DFT results

With r²SCAN+rVV10, we obtain for KAcO2 (R-3m) a density of 6.24 g/cm³, an energy above competing phases of -78 meV/atom and a cohesive energy of 5.43 eV/atom.
Calculations on Bi2HgSe2Br4 (C2/m) with r²SCAN yield an electronic permittivity of 7.15, a lowest optical vibration at Γ of -10 cm⁻¹ and a highest vibration at Γ, with the longitudinal shift of 231 cm⁻¹.
Calculations on NaIrS2 (R-3m) (temperature: 300) with Boltzmann equation in PET-MAD, on a structure that the potential relaxed and DFT didn't yield a mean lattice thermal conductivity at 300 K by the Boltzmann equation in a learned potential of 13.14 W/(m K), a lattice thermal conductivity in its best direction at 300 K by the Boltzmann equation in a learned potential of 18.14 W/(m K), a lattice thermal conductivity in its worst direction at 300 K by the Boltzmann equation in a learned potential of 3.14 W/(m K), a ratio of the best direction's lattice thermal conductivity to the worst's at 300 K by the Boltzmann equation in a learned potential of 5.78, a mean lattice thermal conductivity with one isotope of each element at 300 K by the Boltzmann equation in a learned potential of 13.22 W/(m K) and a mean width of the phonons, as a share of their frequency, at 300 K by the Boltzmann equation in a learned potential of 1.6 %.
With r²SCAN+U, we obtain for LaFeF6 (P3) a formation energy of -3.5 eV per atom.
With r²SCAN+rVV10, we obtain for MgIrAs (Pnma) a net magnetic moment of 0.0 μB per atom.
Calculations on Ti3NbAu2C2 (P3m1) with r²SCAN yield a density of 9.62 g/cm³, an energy above competing phases of 35 meV/atom, a cohesive energy of 5.99 eV/atom and a states at Fermi level of 0.71 per eV per atom.
With r²SCAN+rVV10, we obtain for thoreaulite (SnTa2O6) (gap: G0W0, wavelength: 589, thickness: 500) a computed Kane energy of the transition across the least direct gap of 0.00 eV.
With r²SCAN, we obtain for pyrite-type ruthenium ditelluride a formation energy of -0.4 eV per atom. When it is measured, the formation enthalpy is -179 kJ/mol (pyrite type, 298 K).
With r²SCAN+rVV10, we obtain for K2Pd3Te4 (R-3m) a formation energy of -0.7 eV per atom.
With r²SCAN, we obtain for LiMgPdAl (R-3m) a formation energy of -0.6 eV per atom.
Calculations on chalcopyrite LiGaTe2 (I-42d) with HSE06 yield a computed least direct gap of 2.57 eV and a computed band gap with spin-orbit coupling of 2.23 eV. Measurements on it find a band gap of 2.31 eV (chalcopyrite) and a band gap of 2.41 eV.
With GGA-PBEsol, we obtain for PdGa5 (I4/mcm) a net magnetic moment of 0.0 μB per atom.
Calculations on K2Sb2B2O7 (P-3m1) with HSE06 yield a computed least direct gap of 4.34 eV.
Calculations on Ti2Ir2ZnSn2 (I-42d) with HSE06 yield a computed band gap of 1.2 eV.
Calculations on LiBaBi2Br (P4/nmm) with r²SCAN+rVV10 yield a formation energy of -1.2 eV per atom.
Calculations on SrPtN (P42/mmc) with PBEsol with the coupling to phonons yield a Sommerfeld coefficient γ of 2.25 mJ/(mol K²).
Calculations on MgZn2BN3 (P63mc) with r²SCAN+rVV10 with independent particles and HSE06's gap yield an electronic permittivity by independent particles of 4.46, a spread of the onset of absorption between polarisations of 2.33 eV, a limiting solar efficiency of a film 500 nm thick of 23.6 % and an absorption coefficient at 589 nm of 3.32 per μm.
Calculations on lithium tetrafluoronickelate(II) (Imma) with r²SCAN+U yield a volume of 10 Å³ per atom.
With r²SCAN+rVV10, we obtain for MgZnSbN3 (Cmc21) a volume of 13 Å³ per atom.
Calculations on Lu4(BO3)2(CO3)3 (C2/c) with r²SCAN yield a volume of 12 Å³ per atom.
Calculations on ZrZnGaAl (I4/mmm) with r²SCAN yield a volume of 17 Å³ per atom.
With r²SCAN, we obtain for YRuB2 (Pnma) a computed band gap of 0.0 eV. In the lab, it shows a band gap of 0 eV (LuRuB2 type, a metal, no gap).
Calculations on NbBeGa2 (I4/mmm) with a learned potential, on a structure that the potential relaxed and DFT didn't yield a volume by a learned potential, on a structure that it relaxed and DFT didn't of 14.16 Å³ per atom, a formation energy by a learned potential, on a structure that it relaxed and DFT didn't of -0.226 eV per atom and an energy above rivals by a learned potential, on a structure that it relaxed and DFT didn't of 127 meV per atom.
Calculations on Rb3BAs2 (C2/c) with r²SCAN+rVV10 yield a volume of 34 Å³ per atom. Experimentally, it has a volume of 34.62 Å³/atom (diffraction).